| Crystal | Symmetry | System | Method | Remark | Result | experiment |
|---|---|---|---|---|---|---|
| RbAgC₂ | P4₂/mmc | - | PBEsol | without LO-TO splitting | highest-frequency Γ mode without LO–TO splitting 1994 1/cm | RbAgC2 (P4/mmm): highest zone-centre phonon = 1961 cm⁻¹ (powder, Raman) |
| CeLi₂In | Fm-3m | - | r2SCAN | - | density of states within about 0.2 eV of the Fermi energy 1.637 states/eV per atom; mean Fermi speed 0.651 10⁵ m/s; spin polarisation in the vicinity of the Fermi level 89.59 %; max. atomic spin moment m_s 1.004 Bohr magnetons | - |
| Hf6CN2 | P-31m | - | LDA | - | calculated E_gap 0.0 eV | - |
| Ba₄O₃ | R-3m | under 4 GPa | SCAN+rVV10 | - | calculated E_gap 0.0 eV | - |
| Sc₂CuGe₃ | P-6m2 | - | LDA | - | ΔH_f -0.5 eV atom⁻¹ | - |
| CsCoC4O4 | I-4 | - | LDA | - | volume per atom 16 A^3/atom | - |
| orthorhombic barium vanadium trisulfide | - | - | WC | - | net spin moment 0.1 μB per atom | - |
| Na₂ThSb₂ | P-3m1 | [1-100], [11-20] shear strain component = +0.75% | HSE06 | doubtful | average electron effective mass 0.55 mₑ | - |
| ordered Sn₀.₅Ge₀.₅S₀.₅Se₀.₅ | P2₁/m | - | r2SCAN+rVV10 | - | volume per atom 24 A^3/atom | - |
| MoAu₂ | P6/mmm | - | EAM (force field) | without LO-TO splitting | highest-frequency Γ mode without LO–TO splitting 148 1/cm | - |
| GeBiSbSe4 | - | sheet | PET-OMat-S (machine-learned potential) | - | ΔH_f -0.3 eV atom⁻¹ | - |
| Ti₃MoAl₂ | P-3m1 | - | MS-B86bl | - | volume per atom 16 A^3/atom | - |
| LaGe (lanthanum monogermanide) | F-43m | - | r2SCAN | - | ΔH_f -0.1 eV atom⁻¹ | - |
| Bi₂O₃ (bismuth sesquioxide) | P-42₁c | [110] axis strained uniaxially by +0.5% | HSE06 | - | ⟨ε_⊥⟩ -0.059 % | - |
| Sn₃Mg₂Se₂Te₃ | Immm | -1.5% biaxial strain parallel to (001) | HSE06 | - | calculated E_g (direct) 0.663 eV; strain energy E_s 4.072 meV atom⁻¹; avg. in-plane stress (+ = tension) -1.581 GPa | - |
| LiH₃N₃C₃Se₃Cl | R3m | - | PBEsol0 | - | calculated E_g (direct) 3.066 eV | - |